First-principles data

According to mBEEF, rhombohedral Sn7S2Se2Te3 in R-3m has a calculated energy band gap of 0.00 eV.
According to r2SCAN, rhombohedral Sc2SiSe in R-3m (-1.5% uniaxial strain along [11-20]) has a cell parameter along the c axis of 19.43 Å, a theoretical density of 3.974 g/cm3, an average nearest-neighbour interatomic distance of 2.711 Å, a minimum first-shell coordination distance d_min of Sc of 2.686 Å, a first-shell Sc bond distance (max.) of 2.809 Å and a mean transverse normal strain of 0.423 %.
At the r2SCAN level, tetragonal Zn4Sb2S in I4/mmm shows a calculated energy band gap of 0.00 eV.
At the PBEsol level, orthorhombic intermetallic Ta3AgAu2Zn6 in Cmmm shows a V/N of 15.4 Å³ per atom.
At the PBEsol level, orthorhombic yttrium manganese germanide (YMnGe2) in Cmcm (remark: not the ground state) shows a formation enthalpy of -0.47 eV atom⁻¹.
At the HSE06 level, SrAl2ZrO6 in R32 shows a theoretical density of 5.371 g/cm3, an average nearest-neighbour interatomic distance of 1.954 Å, an a-axis length of 5.252 Å, a cell parameter along the c axis of 12.77 Å and an average of the 12 shortest interatomic distances from the Sr site of 2.650 Å.
According to r2SCAN, trigonal copper hafnium phosphide (Cu2HfP2) in P-3m1 (-1.5% biaxial strain in the (0001) plane, other dimensions held) has a lowest ω_opt(Γ) (< 0 if imaginary) of 118.9 1/cm.
At the PBEsol level, tetragonal Sr2Ca2AsBiO in I4mm (-1.5% biaxial strain in the (110) plane) shows an electron effective mass of 0.17 m_0.
According to optPBE-vdW, tetragonal intermetallic Rh5Pd2Zn in I4/mmm has a DOS within ~0.2 eV of EF of 1.450 states/eV per atom.
At the HSE06 level, orthorhombic lutetium gallium aluminum phosphide (LuGa2Al4P7) in Imm2 (at 0.5 GPa) shows a calculated minimum vertical band gap of 1.998 eV.
At the PBEsol level, tetragonal intermetallic HfZr2Hg3 in I4/mmm shows a formation enthalpy of -0.22 eV atom⁻¹.
At the PET-OMat-S (machine-learned potential) level, cubic intermetallic Rh7In in Fm-3m shows a B0 of 220 GPa.
At the PBEsol+DMFT level, tetragonal intermetallic Cu2RhCo4Ni in P4/mmm (on the lattice of Ir2RhCo4Ni) shows a calculated energy band gap of 0.00 eV.
At the RPA@r2SCAN level, InSbO2 in R-3m shows a formation enthalpy of -1.34 eV atom⁻¹.
At the MACE-MPA-0 (machine-learned potential) level, Rh3NiGa2 in P-3m1 (-1% uniaxial strain along [1-100]) shows an E(ε) − E(0) of 0.639 meV per atom and a σ (uniaxial, tension positive) of -1.557 GPa.
At the SG4 level, hexagonal zinc telluride in P6422 (-1% biaxial strain in the (10-10) plane) shows a V/N of 24.7 Å³ per atom. When unstrained ZnTe (F-43m) is measured, the volume is 28.22 Å³/atom (diffraction).
At the LDA level, B20-type manganese monogermanide (+1.5% uniaxial strain along [001]) shows a DOS within ~0.2 eV of EF of 0.453 states/eV per atom, a spin polarization ratio near the Fermi energy of -21.47 % and a maximum local spin moment of 2.255 Bohr magnetons. In the lab, unstrained MnGe (B20 cubic, P213) shows an ordered moment of 1.83 μB (for Mn, 10 K, neutron powder diffraction).
At the LDA level, TaS2 in Pa-3 (remark: doubtful: it includes the strain energy of another functional's geometry) shows a relative energy E_rel (reference: P-6m2 structure) of 421.3 meV per atom.
At the HSE06 level, rhombohedral ordered Rb0.5K0.5ClF6 in R-3 (+2% biaxial strain in the (11-20) plane, other dimensions held) shows an average nearest-neighbour interatomic distance of 1.926 Å, a minimum first-shell coordination distance d_min of F of 1.765 Å and a first-shell F bond distance (max.) of 1.776 Å.
According to GLLB-SC, hexagonal Ga4SiC4 in P63mc (+0.75% biaxial strain in the (0001) plane) has an electron effective mass of 0.28 m_0.
According to PET-OMat-S (machine-learned potential), CoNi2Li in P4/mmm has a C44 of 67.89 GPa, a ν (Hill average) of 0.255, a longitudinal sound velocity vl (polycrystalline) of 5.036 km/s, a polycrystalline transverse sound velocity of 2.889 km/s and a Debye temperature (elastic) of 426.3 K.
According to PBEsol, rhombohedral cesium hexafluorobromate(V) in R-3m (-3% uniaxial strain along [0001]) (remark: doubtful) has an electron effective mass of 2.13 m_0.
According to r2SCAN, tetragonal intermetallic CrFe2Rh in I4/mmm (remark: doubtful) has a longitudinal sound velocity vl (polycrystalline) of 5.554 km/s, a polycrystalline transverse sound velocity of 2.965 km/s and a Debye temperature (elastic) of 419.7 K.
According to r2SCAN-L, monoclinic hafnium nickel silicide (HfNi3Si4) in Pm has a V/N of 13.7 Å³ per atom.
According to r2SCAN+rVV10, monoclinic C6H8Cl2N2Pd in P2/c has an electron effective mass of 1.68 m_0.
At the LDA level, cubic xenon in Im-3m (+2.4% shear strain between [001] and [110]) (remark: doubtful) shows a hole effective mass mh* harmonically averaged over directions of 1.018 m_0.
At the PET-OMat-S (machine-learned potential) level, CaPt4In2Sn in R-3m (remark: doubtful: it relaxed to a cell whose proportions differ from the given one's by over 8%) shows a C44 of 18.66 GPa, a ν (Hill average) of 0.404, a longitudinal sound velocity vl (polycrystalline) of 2.855 km/s, a polycrystalline transverse sound velocity of 1.144 km/s and a Debye temperature (elastic) of 142.9 K.
At the PET-OMat-S (machine-learned potential) level, monoclinic calcium iron iridium germanide (CaFeIrGe2) in C2 shows an isotropic shear modulus μ (Hill approximation) of 54.30 GPa, a VRH Young's modulus of 138.3 GPa, a maximum phonon frequency at Γ (simulation cell) of 294.3 1/cm, an E − E(I-4m2 ordering) of -6.451 meV per atom, a ν (Hill average) of 0.274 and a longitudinal sound velocity vl (polycrystalline) of 4.611 km/s.
At the SevenNet-l3i5 (machine-learned potential) level, rhombohedral hafnium molybdenum selenide (Hf3MoSe6) in R-3 (remark: without LO-TO splitting) shows a highest phonon wavenumber at q = 0 (without LO–TO splitting) of 243 1/cm.
At the r2SCAN level, tetragonal gold silver antimonide (Au2AgSb) in P4/mmm shows a formation enthalpy of 0.07 eV atom⁻¹.
According to PBEsol, tetragonal intermetallic MnNi2In3 in P4/mmm has a B0 of 117 GPa.
According to r2SCAN, orthorhombic intermetallic AuCu5Sn2 in Pmm2 has a theoretical density of 10.41 g/cm3, an average nearest-neighbour interatomic distance of 2.637 Å, an a-axis length of 4.296 Å, a length of lattice vector b of 5.710 Å, a cell parameter along the c axis of 4.888 Å and an average of the 12 shortest interatomic distances from the Au site of 2.839 Å.